* BP (space group #194), +1.5% biaxial strain in the (0001) plane: r2SCAN+rVV10 cell volume per atom 18.0 A^3/atom; vs measured: unstrained BP (F-43m): volume 11.68 Å³/atom (diffraction)
* ZrPtGe (space group Pnma): optB88-vdW density of states N(E) averaged over approximately EF ± 0.4 eV 0.291 states/eV per atom
* AsS2 (space group #5): PET-MAD-S 1.6+D3(BJ) (machine-learned potential) cell volume per atom 23.8 A^3/atom
* MnPd11 (space group #71), +1.6% biaxial strain in the (001) plane: DFT-PBEsol (remark: not the ground state) magnetic moment per atom 0.43 μ_B/atom
* Ru2Nb2C3 (space group C2/m), +2% biaxial strain in the (010) plane: DFT-PBEsol cell volume per atom 11.9 A^3/atom
* Sr2CaCoS6 (space group #14): DFT-HSE06 magnetic moment per atom 0.10 μ_B/atom
* La2ScAg (space group #139): DFT-PBEsol density 6.660 g/cm3, nearest-neighbor distance averaged over all atoms 3.140 Å, lattice parameter a 5.106 Å, length of lattice vector c 16.47 Å, average Sc-site bond length (4 nearest neighbors) 2.996 Å
* KNi2Se2 (space group #139), on the lattice of KNi2S2: DFT (LDA) density of states N(E) averaged over approximately EF ± 0.2 eV 1.011 states/eV per atom
* TaNb3Pt8 (space group Immm): DFT-PBEsol density of states N(E) averaged over approximately EF ± 0.4 eV 0.458 states/eV per atom
* CdHg2Zn3Se6 (space group #25): DFT-r2SCAN cell volume per atom 25.9 A^3/atom
* Zr2Ti3Ge4 (space group #14), +2.4% biaxial strain in the (001) plane: DFT-r2SCAN density of states N(E) averaged over approximately EF ± 0.4 eV 0.592 states/eV per atom, E_strain 17.27 meV/atom, mean in-plane stress σ∥ (positive = tensile) 6.611 GPa
* HfPt2Se4Te2 (space group #8), -1% biaxial strain in the (001) plane: r2SCAN+D3(BJ) maximum first-shell Te–neighbour separation r_max 2.909 Å, relative change in the (001) interplanar spacing 1.180 %